Simulation summary

[GW (G0W0 from PBE)] ScAlN2 (P4/mmm), +3% biaxial strain in the (100) plane: calculated min. direct gap = 1.625 eV
[WC] half-Heusler TiPtGe (F-43m, #216): calculated min. direct gap = 1.803 eV
[PBE+U] BaSrTi2O6 (Amm2, #38), lattice parameters set to BaSrZr2O6 values: calculated min. direct gap = 3.140 eV [experiment: BaSrTi2O6 (alloy, Pm-3m): smallest direct gap = 3.96 eV (film, optical transmittance)]
[DFT (r2SCAN)] ordered Ge0.5Si0.5O2 (C2, #5), +4.5% [001] uniaxial strain: calculated min. direct gap = 5.174 eV
[HSE06@PBE] MgZn2O3 (Imm2), +2% uniaxial strain along [010]: calculated min. direct gap = 3.120 eV [experiment: MgZn2O3 (alloy, P63mc): band gap = 3.99 eV (film, optical transmission)]
[DFT-LDA] Zr3GeO8 (P2/m, #10), lattice parameters set to Sn3GeO8 values: calculated min. direct gap = 2.079 eV
[WC] tetragonal rutile SnO2, -1.2% (110) biaxial strain: calculated min. direct gap = 0.767 eV [experiment: unstrained SnO2 (rutile, P42/mnm): band gap = 3.7 eV (0 K)]
[GLLB-SC] ScInGa2N4 (Pm, #6), +4.5% [100] uniaxial strain: calculated min. direct gap = 2.275 eV
[DFT (r2SCAN)] Ba2ZrPbO6 (Fm-3m, #225), -1.5% (111) biaxial strain: calculated min. direct gap = 2.966 eV
[HSE03] Zn3Al2SnO8 (Cm, #8), lattice parameters set to Cd3Al2SnO8 values: calculated min. direct gap = 2.695 eV
[HSE06@PBE] α-MoTe2, +2% [11-20] uniaxial strain: calculated min. direct gap = 1.329 eV [experiment: unstrained MoTe2 (P63/mmc): smallest direct gap = 1.03 eV (room-temperature photoluminescence)]
[DFT-LDA] cotunnite-type BaH2: calculated min. direct gap = 3.068 eV